| formula | symmetry | system | experiment | theory | remark | result |
|---|---|---|---|---|---|---|
| Ti3SiB | Cmcm | - | - | AM05 | - | DOS within ~0.2 eV of EF 0.737 states/eV per atom |
| GdCoSn2 | Cmmm | on the lattice of GdCoGa2 | - | DFT (PBEsol) | - | DOS within ~0.2 eV of EF 0.487 states/eV per atom; spin polarization near EF -3.38 %; maximum spin magnetic moment on a single atom 6.781 Bohr magnetons |
| Au2AlF5 | Immm | - | - | DFT (LDA) | doubtful: it includes the strain energy of another functional's geometry | E_f -2.0 eV/atom |
| TlNbOBr4 | C2 | +1.6% biaxial strain in the (010) plane, other dimensions held | - | r2SCAN+rVV10 | - | harmonic mean of the directional hole effective masses 0.610 m₀; strain energy Es 1.548 meV per atom; average in-plane stress (tensile positive) 0.643 GPa |
| La6O6SeS2 | P-31m | - | - | MACE-MPA-0 (machine-learned potential) | - | bulk modulus 95 GPa |
| C3H5P3O8 | Cmc21 | - | - | rVV10 | - | E_f -1.1 eV/atom |
| ordered RhSbSe0.25S0.75 | R3 | +3% biaxial strain in the (0001) plane | - | DFT (r2SCAN) | - | harmonic mean of the directional hole effective masses 0.405 m₀; strain energy Es 24.11 meV per atom; average in-plane stress (tensile positive) 6.489 GPa |
| TiRhCoIn | I-4m2 | - | - | DFT (LDA) | - | DOS within ~0.4 eV of EF 0.779 states/eV per atom; maximum spin magnetic moment on a single atom 0.802 Bohr magnetons |
| ordered Sn0.375Ge0.375Si0.25 | R3m | - | - | PET-OMat-S (machine-learned potential) | - | E_f 0.1 eV/atom |
| Mg2Y3Tl | P-3m1 | - | - | r2SCAN+rVV10 | doubtful: it includes the strain energy of another functional's geometry | E_f -0.3 eV/atom |
| TlCoCrO6 | P312 | - | - | SevenNet-0 (machine-learned potential) | - | c44 13.04 GPa; Voigt-Reuss-Hill Poisson ratio ν_VRH 0.411; longitudinal wave velocity of the polycrystalline aggregate 4.331 km s⁻¹; aggregate shear-wave velocity VS 1.682 km s⁻¹; θD^el 252.2 K |
| TiMo3Se5Te3 | Cm | +2.25% biaxial strain in the (100) plane, other dimensions held | - | r2SCAN+D3(BJ) | - | DOS within ~0.4 eV of EF 0.384 states/eV per atom; strain energy Es 10.34 meV per atom; average in-plane stress (tensile positive) 3.081 GPa |
| ordered Cd0.75Zn0.25S0.5Te0.5 | Pm | - | - | MACE-MPA-0 (machine-learned potential) | - | mean atomic volume 30 Å3/atom |
| Sr3Tl | P4/mmm | - | - | PET-OMat-S (machine-learned potential) | - | c44 10.57 GPa; Voigt-Reuss-Hill Poisson ratio ν_VRH 0.237; longitudinal wave velocity of the polycrystalline aggregate 2.563 km s⁻¹; aggregate shear-wave velocity VS 1.506 km s⁻¹; θD^el 139.9 K |
| Cd8Cu | C2/m | - | - | DFT (r2SCAN) | - | DOS within ~0.2 eV of EF 0.258 states/eV per atom |
| FeCo2PtN | P4/mmm | at 3 GPa | - | DFT (PBEsol) | - | magnetic moment 1.2 μ_B/atom |
| TiSi3VC5 | P3m1 | - | - | GAM | - | DOS within ~0.2 eV of EF 0.348 states/eV per atom |
| NbMoTi2O8 | C222 | -1.5% biaxial strain in the (001) plane | - | DFT (r2SCAN) | - | longest Nb–X distance (X = first-shell neighbor) 2.032 Å; strain along the (001) plane normal 1.804 % |
| KMgBiI6 | P312 | at 3 GPa | - | rSCAN | - | electron effective mass m* 0.68 m₀ |
| BiMoN3 | Ama2 | -1% uniaxial strain along [100] | - | SevenNet-l3i5 (machine-learned potential) | - | strain energy Es 0.716 meV per atom; stress along the uniaxial loading direction (positive for tension) -1.394 GPa |
| Fe5PdNi6 | Cmmm | - | - | EAM (force field) | - | arithmetic mean of the Voigt and Reuss shear moduli 52.78 GPa; aggregate Young's modulus Y (VRH) 141.0 GPa; Voigt-Reuss-Hill Poisson ratio ν_VRH 0.336; longitudinal wave velocity of the polycrystalline aggregate 4.928 km s⁻¹; aggregate shear-wave velocity VS 2.451 km s⁻¹; θD^el 361.5 K |
| barium cuprate (BaCuO2) | Cmmm | - | - | vdW-DF-cx | - | mean atomic volume 15 Å3/atom |
| silver(II) fluoride (AgF2) | Immm | +3% biaxial strain in the (010) plane | unstrained AgF2 (alpha-AgF2, Pbca): band gap 2.2 eV (ceramic, spectroscopic ellipsometry) | HSE06+D3(BJ) | - | calculated E_gap 0.0 eV |
| Ba4PtAg | C2/m | - | - | BEEF-vdW | - | calculated E_gap 0.0 eV |
| ordered Ta0.5Nb0.5W3 | Cmmm | - | - | DFT (PBEsol) | without LO-TO splitting | highest-frequency Γ mode without LO–TO splitting 258 cm^-1 |
| laughing gas (N2O) | Pnma | at 8 GPa | - | DD-RSH-CAM | - | calculated E_gap 9.8 eV |
| Hf4SnS8Te2 | P3m1 | - | - | MVS | - | DOS within ~0.4 eV of EF 0.251 states/eV per atom |
| CaSbS2F | P4/nmm | - | - | DFT (LDA) | - | mean atomic volume 19 Å3/atom |
| AgAuSrO2 | C2/c | - | - | MACE-MPA-0 (machine-learned potential) | - | lowest zone-centre optic mode frequency (negative when imaginary) 36.52 cm^-1 |
| In4NP2As | Pmm2 | Pmm2 order with 29% unlike pairs | - | DFT (r2SCAN) | - | lattice parameter along the a axis 4.063 Å; lattice parameter b 4.065 Å; c 11.34 Å; density 5.410 g cm⁻³; mean NN distance 2.445 Å |
| Mn2Fe5Al | I4/mmm | - | - | MACE-MPA-0 (machine-learned potential) | - | arithmetic mean of the Voigt and Reuss shear moduli 71.91 GPa; aggregate Young's modulus Y (VRH) 184.4 GPa; c11 281.3 GPa; c12 25.21 GPa; c13 127.4 GPa; c33 154.8 GPa |
| C18H10F3NO6S4 | P-1 | at 3 GPa | C18H10F3NO6S4 (P-1) at ambient pressure: volume 11.74 Å³/atom (300 K, diffraction) | HSE06+D3(BJ) | doubtful: the cell isn't fully relaxed | mean atomic volume 10 Å3/atom |